According to PET-OMat-S+D3(BJ) (machine-learned potential), ZnGeN2 (R3m) has an elastic tensor component C44 of 69.22 GPa.
At the PBE+SOC level, hexagonal Cu5Sn (P-6m2) shows a near-Fermi-level density of states (DOS, window half-width ≈ 0.2 eV) of 0.328 states/eV per atom.
At the SevenNet-l3i5 (machine-learned potential) level, tetragonal Sr4Bi2O (I4/mmm) shows a lowest optical-branch frequency at the BZ center (negative for an imaginary mode) of -115.4 cm⁻¹.
According to PBEsol, rhombohedral Ni3Cu3Sn2 (R-3m) has a near-Fermi-level density of states (DOS, window half-width ≈ 0.2 eV) of 0.413 states/eV per atom.
According to PET-OMAD-S (machine-learned potential), Mo3AlC2 MAX phase (-2.4% (0001) biaxial strain) has a strain energy of 13.45 meV per atom and an average of the two in-plane principal stresses (tension taken as positive) of -7.584 GPa.
In experiments on Na2HgO2 (I4/mmm), the volume is 15.58 Å³/atom (diffraction). At the PET-OMat-S (machine-learned potential) level, Na2HgO2 (I4/mmm) shows an average volume per atom of 16.1 Å3/atom.
Measurements on Fe (Fm-3m) find a volume of 11.58 Å³/atom (diffraction). According to r2SCAN, cubic Fe (iron) (Fm-3m) (remark: doubtful) has an average volume per atom of 9.9 Å3/atom.
At the PBEsol level, Mo6FeSe8 (R-3) shows an average volume per atom of 19.0 Å3/atom.